Simulation summary

vdW-DF3-opt1 run on tetragonal Be2 P4 Si1 Sn1 [I-4], biaxially strained by +3% in the (001) plane, cell otherwise fixed finished: strain energy per atom = 18.86 meV per atom, mean in-plane stress (negative in compression) = 5.296 GPa
MACE-MPA-0 (machine-learned potential) run on cubic Na3SbS4 finished: V/N = 24.0 Å^3/atom [experiment: Na3SbS4 (P-421c): volume = 23.39 Å³/atom (diffraction)]
r2SCAN+D3(BJ) run on monoclinic I6 Nb1 O2 Ta1 [Cm] finished: largest normal-mode wavenumber at the simulation cell's Brillouin-zone center = 393.9 1/cm
GFN1-xTB (tight binding) run on rhombohedral Ga1 In6 P7 [R3m] finished: V/N = 25.9 Å^3/atom
r2SCAN meta-GGA run on BeHg3S2Se2 [Fmm2], -1% biaxial strain in the (001) plane finished: strain energy per atom = 0.918 meV per atom, mean in-plane stress (negative in compression) = -0.616 GPa
LDA+SOC run on chalcopyrite AgGaS2 [I-42d], -3% isotropic strain within the (001) plane finished: calculated energy gap = 0.88 eV [experiment: unstrained AgGaS2 (I-42d): band gap = 2.62 eV (298 K)]
HSE06 hybrid DFT run on AgS [C2/m] (remark: doubtful: it relaxed to a cell whose proportions differ from the given one's by over 8%) finished: V/N = 21.1 Å^3/atom
MS-B86bl run on monoclinic Bi1 Se1 Te1 [C2/m] finished: V/N = 32.4 Å^3/atom
r2SCAN meta-GGA run on rhombohedral Mn1 Ta2 W3 [R-3m] finished: total magnetic moment per atom = 0.45 μB per atom
DFT (PBEsol) run on Ga3Al3P2Sb4 [P3m1] finished: wavenumber of the lowest-lying optical phonon at the Brillouin zone centre (negative if imaginary) = 31.87 1/cm
DFT-LDA run on tetragonal Ta5 W3 [P4/mmm] finished: density of states N(E) averaged over approximately E_F ± 0.2 eV = 0.842 states/eV per atom
DFT (PBEsol) run on tetragonal Ag1 Al1 Zr2 [I4/mmm] (remark: without LO-TO splitting) finished: highest Γ-point phonon frequency = 299 1/cm
DFT (PBEsol) run on tetragonal Ge1 In4 P2 S1 [I-42m] finished: elastic stiffness constant C33 = 82.46 GPa, elastic stiffness constant C44 = 35.25 GPa, Poisson's ratio (Hill) = 0.302, speed of sound (longitudinal, polycrystalline) = 4.346 km/s, transverse elastic wave velocity in the polycrystal = 2.314 km/s, Debye temperature derived from elastic moduli = 258.6 K
PBEsol+DMFT run on tetragonal Al1 Rh2 Si1 [P4/mmm] finished: largest persistent d-electron local moment in the paramagnet = 0.035 μ_B, maximum short-time (τ = 0) d-shell moment = 1.145 μ_B, quasi-particle mass in units of the bare band mass = 1.056
PET-MAD-S 1.6 (machine-learned potential) run on cubic As1 Au3 Se4 [P-43m] finished: E_form = 0.21 eV/atom
PET-MAD-S 1.6 (machine-learned potential) run on tetragonal Cu2 Ga1 In1 Te4 [I-42m], +1% isotropic strain within the (001) plane finished: V/N = 29.0 Å^3/atom
r2SCAN meta-GGA run on K2GeCl6 [I4/m] finished: unit-cell parameter a = 6.888 Å, cell parameter along the c axis = 9.908 Å, calculated density = 2.568 g/cm^3, mean nearest-neighbour distance = 2.534 Å, mean bond length at the K site for 12-fold coordination = 3.469 Å
PBEsol+SOC run on tetragonal Au1 In1 O4 Ra2 [P4/mmm], +1.5% isotropic strain within the (110) plane finished: V/N = 19.1 Å^3/atom
PET-OMAD-S+D3(BJ) (machine-learned potential) run on orthorhombic Hg1 Se3 Zn2 [Imm2] finished: isotropic shear modulus μ (Hill approximation) = 22.48 GPa, E_VRH = 60.30 GPa, Poisson's ratio (Hill) = 0.341, speed of sound (longitudinal, polycrystalline) = 3.733 km/s, transverse elastic wave velocity in the polycrystal = 1.832 km/s, Debye temperature derived from elastic moduli = 213.9 K
HSE06 hybrid DFT run on tetragonal Nb2 Ni1 [I4/mcm] finished: elastic stiffness constant C33 = 347.4 GPa, elastic stiffness constant C44 = 69.20 GPa, Poisson's ratio (Hill) = 0.369, speed of sound (longitudinal, polycrystalline) = 5.738 km/s, transverse elastic wave velocity in the polycrystal = 2.612 km/s, Debye temperature derived from elastic moduli = 352.2 K
r2SCAN+D3(BJ) run on monoclinic S6 Se1 Sn4 Te1 [Cm] finished: mean bond length at the Se site for 3-fold coordination = 2.695 Å, mean bond length at the Te site for 3-fold coordination = 2.867 Å
OFR2 run on tetragonal P2 Sc1 V2 Zr1 [I4mm] finished: calculated energy gap = 0.00 eV
DFT (PBEsol) run on orthorhombic Cu2 Ge1 S1 Se2 [Cmc21], -1.2% isotropic strain within the (010) plane finished: V/N = 19.7 Å^3/atom
MS0 run on cubic F6 Y1 Zr1 [Fm-3m], lattice parameters set to ScZrF6 values finished: density of states N(E) averaged over approximately E_F ± 0.2 eV = 0.752 states/eV per atom